Compound; Space group; System; Method; Remark; Result; lab value
Hg2As3Br; C2/c, no. 15; -; N12-SX; -; calculated smallest direct gap 1.893 eV; -
Pb5SrTe6; C2/m, no. 12; +1.5% biaxial strain parallel to (010); DD-RSH-CAM; -; calculated smallest direct gap 1.433 eV; -
Ca2LaNbO6; I4/m; -; HSE06 hybrid DFT; -; calculated smallest direct gap 4.670 eV; -
TlLuK2I6; R3, no. 146; -; HISS; -; calculated smallest direct gap 4.538 eV; -
In2SrP2; R-3m, no. 166; -; DFT-LDA; -; calculated smallest direct gap 0.237 eV; -
B3N2P; I-4m2, no. 119; -; GW (G₀W₀@PBE); -; calculated smallest direct gap 2.587 eV; -
CdSbO2F; P21/m, no. 11; -; RS-DDH; -; calculated smallest direct gap 3.989 eV; -
FrCs3Br4; Cmmm; -1.5% biaxial strain in the (010) plane; r2SCAN meta-GGA; -; calculated smallest direct gap 4.802 eV; -
CaClI; C2/m, no. 12; -; HSE06+D3; -; calculated smallest direct gap 5.380 eV; -
AlGa4P3As2; Imm2, no. 44; -; HSE06 hybrid DFT; -; "calculated smallest direct gap 1.963 eV; hole mass (harmonic mean over directions) 0.305 m_e"; -
SeS2; C2; +1.5% uniaxial strain along [010], other dimensions held; rev-vdW-DF2; doubtful: it relaxed to a cell whose proportions differ from the given one's by over 8%; calculated smallest direct gap 1.554 eV; -
InBNP; P3m1, no. 156; at p = 5 GPa; HSE06 hybrid DFT; -; calculated smallest direct gap 0.809 eV; -
C4F12P2; P-1; -; rVV10; -; calculated smallest direct gap 4.054 eV; -
SiGe7; P-4m2, no. 115; -; AK13; -; calculated smallest direct gap 0.976 eV; -
Al2In2P3Sb; Pmm2, no. 25; -; vdW-DF-C09; -; calculated smallest direct gap 0.454 eV; -
Zn4S3Te; R3m, no. 160; -4.5% axial strain along [0001] at fixed cross-section; HSE06 hybrid DFT; -; "calculated smallest direct gap 1.437 eV; energy relative to the unstrained cell 18.20 meV/atom; uniaxial stress, positive in tension -5.974 GPa"; -
LuOF; Pnma, no. 62; lattice parameters set to ScOF values; B1WC; -; calculated smallest direct gap 7.351 eV; -
MgGeN2; R3m, no. 160; -; HSE06 hybrid DFT; -; calculated smallest direct gap 1.516 eV; MgGeN2 (Pna21): band gap 4.28 eV (film, optical transmittance)
SnCa2O4; Pnma, no. 62; -; rev-vdW-DF2; -; calculated smallest direct gap 2.476 eV; SnCa2O4 (Pbam): band gap 5.05 eV
TiZnN2; I-42d, no. 122; lattice parameters set to ZnHfN2 values; optB88-vdW; -; calculated smallest direct gap 2.464 eV; -
RbHS; Cmcm; -; HSE06 hybrid DFT; -; calculated smallest direct gap 4.194 eV; -
HfMgN2; R-3m, no. 166; lattice parameters set to MgTiN2 values; r2SCANh; -; calculated smallest direct gap 3.001 eV; -
InAl3Sb4; I-42m; -2% biaxial strain in the (100) plane; r2SCAN meta-GGA; -; calculated smallest direct gap 1.379 eV; -
MgNaBO3; P-1, no. 2; -; DD-r2SCANH; -; calculated smallest direct gap 8.345 eV; -